First-principles data

When Ag3RuSc4 in P4/mmm is calculated with vdW-DF2, the volume is 20.5 Å³/atom. When Ir2RhSe8 in P-1 is calculated with DFT-PBEsol, the volume is 19.2 Å³/atom. When Al8Fe4La in I4/mmm (-2.25% isotropic strain within the (001) plane) is calculated with DFT-PBEsol, the volume is 14.2 Å³/atom. We ran PET-OMAD-S (machine-learned potential) on α-dimagnesium tricarbide and found that its volume is 12.5 Å³/atom. When BAl2Sb2As in P3m1 is calculated with DFT-r2SCAN, the volume is 24.2 Å³/atom. When ordered Al0.625Ga0.375P0.75Sb0.25 in Cm is calculated with DFT-PBEsol, the volume is 22.3 Å³/atom. In the lab, CdO (Fm-3m) shows a volume of 12.95 Å³/atom (diffraction). When wurtzite cadmium monoxide in P63mc is calculated with DFT (LDA), the volume is 15.4 Å³/atom. When BaSbO3 in C2/m is calculated with DFT-r2SCAN, the volume is 15.2 Å³/atom. When Ruddlesden-Popper Ti2Ca3O7 (-0.75% isotropic strain within the (001) plane) is calculated with DFT-PBEsol, the volume is 11.7 Å³/atom. When SnTiLi8O8 in Amm2 is calculated with DFT-HSE06, the volume is 10.2 Å³/atom. When CdSr3O4 in Pm-3m is calculated with DFT-r2SCAN, the volume is 16.1 Å³/atom. We ran DFT-r2SCAN on CoUGe in P63/mmc (remark: doubtful) and found that its volume is 16.6 Å³/atom.